{"compound": "magnesium niobium oxide (MgNb2O6)", "space_group": "P-421m, #113", "system": "substitutional W impurity at the Nb site (site 1 of 2), 1/8 substitution", "method": "DFT-PBEsol", "cell length a [Å]": 4.711, "unit cell dimension c [Å]": 9.299, "average bond length at the dopant site (6 nearest neighbors) [Å]": 1.947, "relative change in volume per atom [%]": -0.202}
{"compound": "zirconium niobium nitride (Zr4NbN5)", "space_group": "C2/m, #12", "system": "substitutional O impurity at the N site (next to 6 Zr), O doping level: 10%", "method": "DFT-PBE", "remark": "doubtful: the cells may differ in a second way, such as a distortion that only some of them made, so their differences needn't come from the stated change", "electronic DOS in a window of about ±0.4 eV centered on the Fermi energy [states/eV per atom]": 0.338}
{"compound": "magnesium cadmium zinc oxide (MgCdZnO3)", "space_group": "C2/m, #12", "method": "DFT-PBEsol", "mean separation ⟨d⟩ between magnesium and its 6 closest neighbors [Å]": 2.164, "mean separation ⟨d⟩ between cadmium and its 6 closest neighbors [Å]": 2.295}
{"compound": "ordered In0.5Ga0.5Se", "system": "sheet", "method": "PET-MAD-S 1.6 (machine-learned potential)", "formation energy per atom [eV per atom]": -0.66}
{"compound": "W2S3Se", "space_group": "P3m1", "system": "P substituting for S (site 3 of 3), 1 in 12", "method": "PBE+D3(BJ)", "cell length a [Å]": 3.196, "unit cell dimension c [Å]": 12.11, "average bond length at the dopant site (3 nearest neighbors) [Å]": 2.425, "relative change in volume per atom [%]": -0.772}
{"compound": "Sn3Ge2Si", "space_group": "P3m1, #156", "method": "DFT-PBE", "remark": "doubtful", "electronic DOS in a window of about ±0.4 eV centered on the Fermi energy [states/eV per atom]": 0.068}
{"compound": "Ta-W compound TaW", "space_group": "Cmmm, #65", "system": "(100) facet, 8.0 Å thick", "method": "PET-MAD-S 1.6 (machine-learned potential)", "γ_surf [J/m²]": 3.54}
{"compound": "titanium tantalum sulfide (TiTaS2)", "space_group": "Imm2, #44", "system": "(100) facet, 9.8 Å thick", "method": "DFT-PBE", "γ_surf [J/m²]": 1.53}
{"compound": "Na-Au compound Na2Au", "space_group": "I4/mcm, #140", "system": "(101) facet, 11.2 Å thick", "method": "r²SCAN+D3(BJ)", "workfunction [eV]": 2.72}
{"compound": "BPC2(110) surface", "space_group": "P2221, #17", "system": "14.3 Å thick", "method": "DFT-PBEsol", "valence band maximum below the vacuum level [eV]": 5.08}
{"compound": "ordered In0.25Ga0.25Al0.5N", "space_group": "I-4, #82", "method": "r²SCAN+D3(BJ)-ATM", "calculated Eg [eV]": 2.59}
{"compound": "hcp Mg", "space_group": "P63/mmc, #194", "method": "DFT-PBEsol", "electronic DOS in a window of about ±0.4 eV centered on the Fermi energy [states/eV per atom]": 0.393}
{"compound": "CrB-type CaSi(100) surface", "system": "6.7 Å thick", "method": "DFT-PBEsol", "average nearest-neighbor distance [Å]": 2.713, "film thickness (nucleus to nucleus) [Å]": 4.363, "separation of the closest pair of atoms [Å]": 2.365}
{"compound": "bismuth telluride (Bi2Te3)", "system": "sheet", "method": "r²SCAN+D4", "calculated maximum bandgap in the neighbourhood of the Fermi energy [eV]": 1.289, "calculated energy gap between occupied and unoccupied states [eV]": 1.289}
{"compound": "monoclinic Ag2CO3(001) surface", "system": "14.8 Å thick", "method": "DFT-r2SCAN", "γ_surf [J/m²]": 0.52}
{"compound": "tungsten oxide (WO3)", "space_group": "P-421m, #113", "system": "neutral interstitial Li atom, W-rich environment, 32 atoms per supercell", "method": "PET-OMAD-S (machine-learned potential)", "defect formation energy [eV]": -2.68}
{"compound": "Sn3S2TeSe3", "system": "sheet", "method": "DFT-PBEsol", "formation energy per atom [eV per atom]": -0.29}
{"compound": "lithium iodide (LiI)", "space_group": "P63mc, #186", "system": "substitutional Br impurity at the I site, 1/18 substitution", "experimental value": "LiI (P63mc): optical gap 6.12 eV (film, exciton spectrum)", "method": "PBE0", "calculated maximum bandgap in the neighbourhood of the Fermi energy [eV]": 6.192, "calculated energy gap between occupied and unoccupied states [eV]": 6.192}
{"compound": "Ti3CN2", "space_group": "Immm, #71", "method": "PET-OMAD-S (machine-learned potential)", "GH [GPa]": 185.1, "VRH Young's modulus [GPa]": 453.3, "Poisson's ratio (Hill)": 0.224, "isotropic aggregate VP [km s⁻¹]": 9.848, "polycrystalline transverse sound velocity [km s⁻¹]": 5.871, "elastic-constant Debye temperature TD [K]": 914.8}
{"compound": "lithium carbide (LiC)", "space_group": "Immm, #71", "system": "(010) facet, 12.1 Å thick", "method": "HSE06@PBE", "calculated Eg^dir [eV]": 4.102}
{"compound": "HfMoN2", "space_group": "P-6m2", "method": "DFT-r2SCAN", "electronic DOS in a window of about ±0.4 eV centered on the Fermi energy [states/eV per atom]": 0.543}
{"compound": "ordered Sn0.5Ge0.5Se", "space_group": "Pmn21, #31", "system": "neutral Sn antisite on the Ge site, 32-atom host supercell", "method": "rev-vdW-DF2", "calculated maximum bandgap in the neighbourhood of the Fermi energy [eV]": 0.701, "calculated energy gap between occupied and unoccupied states [eV]": 0.701}
{"compound": "lithium fluoride (LiF)", "system": "(001) facet, 5.9 Å thick", "experimental value": "LiF (Fm-3m): ionisation energy 12.3 eV (approximate; called work function, vacuum level to valence band top)", "method": "MS2", "valence band maximum below the vacuum level [eV]": 7.86}
{"compound": "CoFe", "space_group": "Cmme", "system": "(010) surface, 6.0 Å film", "method": "revPBE", "remark": "doubtful: it includes the strain energy of another functional's geometry", "γ_surf [J/m²]": 2.35}
{"compound": "TiCoNi2Al2", "space_group": "Amm2", "system": "neutral Ni vacancy (next to 6 Al, 2 Co, 4 Ni and 2 Ti), 24-atom cell", "method": "DFT-PBEsol", "electronic DOS in a window of about ±0.4 eV centered on the Fermi energy [states/eV per atom]": 0.640}
{"compound": "BeCdSeTe(11-20) surface", "space_group": "P3m1, #156", "system": "12.5 Å thick", "method": "DFT (LDA)", "calculated Eg^dir [eV]": 1.395}
{"compound": "ordered GaAs0.5Sb0.5", "space_group": "R3m, #160", "system": "substitutional P impurity at the Sb site (site 2 of 2), 1/8 substitution", "method": "DFT-PBEsol", "electronic DOS in a window of about ±0.4 eV centered on the Fermi energy [states/eV per atom]": 0.050}
{"compound": "orthorhombic MgSiN2(010) surface", "system": "12.9 Å thick", "method": "DFT-r2SCAN", "γ_surf [J/m²]": 2.18}
{"compound": "ε-InSe", "space_group": "P-6m2", "system": "sheet, 3 layers", "method": "vdW-DF2", "valence band maximum below the vacuum level [eV]": 5.62}
{"compound": "AlB3N2P2", "space_group": "Cm, #8", "system": "sheet, 1 layer thick", "method": "HSE06@PBE", "valence band maximum below the vacuum level [eV]": 5.94}
{"compound": "Nb-Ni-Zn compound Nb3NiZn", "space_group": "I4mm, #107", "system": "(110) facet, 7.0 Å thick", "method": "PET-OMat-S (machine-learned potential)", "γ_surf [J/m²]": 1.78}
{"compound": "rock-salt AlAs", "space_group": "Fm-3m, #225", "experimental value": "AlAs (F-43m): volume 22.67 Å³/atom (diffraction)", "method": "r²SCAN+D4", "volume [A^3/atom]": 17.9}